First-principles data

Calculations on RaAl2Te4 in Fddd with r2SCAN+rVV10 yield a mean atomic volume of 36.9 A^3/atom.
With DFT-PBE, we obtain for CsTeF7 in Cmcm a mean atomic volume of 30.0 A^3/atom.
Calculations on Cs2TlSrBr5 in C2 with DFT-r2SCAN yield a mean atomic volume of 42.1 A^3/atom.
With r2SCAN+rVV10, we obtain for K2Na2Zn2PbGe in Pmmn a mean atomic volume of 28.8 A^3/atom.
With r2SCAN+D4, we obtain for N2S3O2 in P21 a mean atomic volume of 17.4 A^3/atom.
Calculations on LiSrVO4 in P21/c with DFT-r2SCAN yield a mean atomic volume of 13.6 A^3/atom.
With DFT-r2SCAN, we obtain for Rb2HgO2 in I4/mmm a mean atomic volume of 24.4 A^3/atom. Measurements on it find a volume of 24.20 Å³/atom (diffraction).
With HSEsol, we obtain for Rb2SbCl6 in I41/amd a mean atomic volume of 29.7 A^3/atom. Experiment gives Rb2SbCl6 (Fm-3m) a volume of 28.96 Å³/atom (293 K, diffraction).